Experiment gives unstrained Ba2LaSbO6 (R-3) a static permittivity of 15.8 (polycrystal, resonant modes of a filled microwave cavity). Ba2LaSbO6 [R-3] (-1.5% biaxial strain in the (0001) plane, other dimensions held) was studied in PBEsol, where its low-frequency dielectric constant equals 21.6.
trigonal VMo2S4Te2 [P3m1, #156] (keeping the WMo2S4Te2 lattice) was studied in HLE17, where its total magnetic moment per atom equals 0.13 Bohr magnetons per atom.